Compound & Symmetry & System & measured & Theory & Remark & Result \\
\hline
NaO2Cl & C2/c & (100) surface, 11.6 Å film & - & r2SCAN & - & ionization potential 5.51 eV \\
hexagonal ordered BaAgAs$_{0.5}$Sb$_{0.5}$ & #187 & neutral Ba vacancy defect (Vac$_{Ba}$), periodic cell with 24 atoms & - & LDA & - & theoretical gap between filled and empty levels 0.000 eV \\
gamma-titanium aluminide & - & - & - & PBEsol & - & density of states within about 0.4 eV of the Fermi level 0.892 states/eV per atom \\
monoclinic Sr$_2$ScZrO$_6$(010) surface & #14 & 11.6 Å slab & - & GAM & - & work function 6.21 eV \\
tetragonal KNa$_2$VSe$_4$(100) surface & #121 & 7.5 Å slab & - & HSE06 & - & ionization potential 6.13 eV \\
cubic Co$_3$Sn$_7$ & #229 & neutral Sn vacancy defect (Vac$_{Sn}$) (4-fold site), 40-atom cell, Co-rich growth conditions & - & HSE06 & doubtful: it includes the strain energy of another functional's geometry & defect formation energy 1.16 eV \\
monoclinic Ir$_2$O$_2$F$_3$ & #15 & - & - & BEEF-vdW & - & density of states within about 0.4 eV of the Fermi level 0.425 states/eV per atom \\
rhombohedral AuCuF$_6$ & #148 & - & - & LDA & - & theoretical gap between filled and empty levels 0.099 eV \\
orthorhombic ordered ZnSe$_{0.25}$Te$_{0.75}$ & #25 & In on the Zn site (In$_{Zn}$) (next to 4 Te), 1 out of 16 & - & PBEsol & - & theoretical widest gap near the Fermi level 0.877 eV; theoretical gap between filled and empty levels 0.000 eV \\
hexagonal LaB$_4$C$_4$ & #187 & - & - & HSE06 & - & volume 12.9 Å³ per atom \\
tetragonal TiGa & #141 & - & - & LDA & - & density of states within about 0.2 eV of the Fermi level 0.772 states/eV per atom \\
tetragonal Rb$_3$IrO$_4$ & #139 & Cl on the O site (Cl$_{O}$), 6.25% Cl-doped & - & PBEsol & - & density of states within about 0.4 eV of the Fermi level 0.400 states/eV per atom; spin polarisation near the Fermi level 62.54 %; net spin moment of the cell 7 μB; largest spin moment on one atom 0.782 μB \\
orthorhombic Fr$_2$Te$_3$ & #36 & - & - & rMS-RPBEl & doubtful: it includes the strain energy of another functional's geometry & energy of formation -0.75 eV per atom \\
tetragonal ordered W$_{0.5}$Mo$_{0.5}$Pt$_2$(110) surface & #123 & 5.8 Å slab & - & HISS+SOC & - & work function 5.18 eV \\
hexagonal YVN$_2$(11-20) surface & #194 & 7.7 Å slab & - & HSE06 & doubtful & net moment 0.07 μB per atom \\
rhombohedral gallium(II) sulfide & #166 & Pb on the S site (Pb$_{S}$), 1 out of 14 & GaS (3-layer polytype, R-3m): band gap 2.55 eV (film, room-temperature photoluminescence) & GW (G0W0 from r2SCAN) & - & theoretical widest gap near the Fermi level 0.872 eV; theoretical gap between filled and empty levels 0.872 eV \\